Calculated properties

Within GGA-PBEsol, L21 ZrPd2In (remark: without LO-TO splitting) is found to have a highest-frequency Γ mode without LO–TO splitting of 168 cm-1.

Within HSE, YSc2AlN4 (space group R-3m) (+1.6% biaxial strain in the (10-10) plane, other dimensions held) (remark: without LO-TO splitting) is found to have a highest-frequency Γ mode without LO–TO splitting of 681 cm-1.

tetragonal AgCuIn2Te4 (space group #82) (external pressure of 3 GPa) was studied in PET-OMat-S+D3(BJ) (machine-learned potential) (remark: without LO-TO splitting), where its highest-frequency Γ mode without LO–TO splitting equals 195 cm-1.

Within r²SCAN+rVV10, trigonal Mo3S2Te4 (space group #156) (remark: without LO-TO splitting) is found to have a highest-frequency Γ mode without LO–TO splitting of 349 cm-1.

rhombohedral Cd4HgS3Te2 (space group #160) was studied in Stillinger-Weber (force field) (remark: without LO-TO splitting), where its highest-frequency Γ mode without LO–TO splitting equals 353 cm-1.

cubic MgIrAgAl (space group #216) (keeping the MgIrRhAl lattice) was studied in HSE (remark: without LO-TO splitting), where its highest-frequency Γ mode without LO–TO splitting equals 363 cm-1.

Within r²SCAN, B20 CoSi (uniaxially strained by -1.2% along [110]) (remark: without LO-TO splitting) is found to have a highest-frequency Γ mode without LO–TO splitting of 449 cm-1. In experiments on unstrained CoSi (B20 cubic, P213), the highest zone-centre phonon is 423.4 cm⁻¹ (single crystal, 40 K, inelastic neutron scattering).

Within HSE, trigonal LiInTe2 (space group #164) (uniaxially strained by -1.5% along [11-20]) (remark: without LO-TO splitting) is found to have a highest-frequency Γ mode without LO–TO splitting of 242 cm-1.